formula, symmetry, lab value, functional, result
antiperovskite Ni3InN, -, -, r²SCAN, net spin moment 0.0 μ_B/atom
CuS2, No. 58, -, r²SCAN+rVV10, average discharge voltage to a 0.05 V cutoff vs. Li metal 2.11 V; Li storage capacity down to 0.05 V 840 mAh/g; ΔV/V0 after Li uptake to a lower cutoff of 0.05 V 112 %
PbSnS2, No. 26, -, r²SCAN+rVV10, average volume per atom 25 A^3/atom
Pd2HfGa, No. 194, -, r²SCAN, ΔEf -0.8 eV per atom
Mg4TeSe2S, P-4m2, -, HSE, computed Eg (direct) 3.01 eV; computed band gap with SOC 2.75 eV
Au3PTe4, No. 31, -, r²SCAN+rVV10, average volume per atom 29 A^3/atom
thortveitite-type Sc2Si2O7, -, -, r²SCAN, net spin moment 0.0 μ_B/atom
γ-Ni2SiO4, -, "Ni2SiO4 (Pnma): ordered moment 2.03 μB (for Ni, 2 K, neutron powder diffraction)", HSE, site magnetic moment (max.) 1.72 μB; net magnetization 0.00 T; energy of the lowest non-ferromagnetic order relative to the ferromagnetic state -1 meV per magnetic atom
Heusler Co2FeIn, -, -, r²SCAN, mass per unit volume 9.14 g/cc; energy above the convex hull of competing phases 150 meV atom⁻¹; cohesive energy of the solid 4.09 eV per atom; N(EF) 0.60 per eV per atom
(110)-oriented CsK2AlO3 surface, No. 12, -, r²SCAN, surface energy γ 0.4 J m-2
LiTiVO4, No. 95, -, r²SCAN+U, ΔEf -2.8 eV per atom
CsNaS, P4/nmm, -, the RPA on a reaction (on r²SCAN's orbitals), RPA-calculated energy change on liberating solid sulfur 4.01 eV per S atom